RPA@r2SCAN predicts that the Ir-Pb compound IrPb₂ [Fm3̄m] has an energy of formation of 0.13 eV per atom.
r²SCAN predicts that ZnScAlSe₂Te₂ [C2] has a mean electron mass of 0.52 electron masses.
PET-OMat-S (machine-learned potential) predicts that the Ta-W-Al compound TaW₂Al [Fm3̄m] has a lowest optical phonon at the zone centre (negative if imaginary) of 90.49 cm⁻¹.
r²SCAN predicts that barium tantalum titanium oxide (Ba₂TaTiO₆) [P4/mmm] has a bulk modulus of 181 GPa.
optB88-vdW predicts that 3R-gallium monoselenide (uniaxial strain ε = +1% along [112̄0]) has a theoretical band gap of 0.86 eV. Experimentally, unstrained GaSe (R3m) has a band gap of 2.0 eV.
HLE16 gives NaBe2Zn2P3 [C2/m] (R-3m order with 67% unlike pairs) an onset of strong absorption (10 per μm) of 3.060 eV, a reflectance at 589 nm of 28.72 %, a refractive index at 589 nm of 3.287, an extinction coefficient at 589 nm of 0.262, a refractive index at 193 nm of 1.469 and an extinction coefficient at 193 nm of 2.583.
GGA-PBEsol predicts that lead zinc sulfide (Pb₃ZnS₄) [R3̄m] has an elastic constant C11 of 71.77 GPa, an elastic constant C12 of 70.71 GPa, an elastic constant C13 of 53.42 GPa, an elastic constant C33 of 100.6 GPa and an elastic constant C44 of 30.16 GPa.
HSE gives Pd3Cd [Pm-3m] a density of states within about 0.2 eV of the Fermi level of 0.548 states/eV per atom.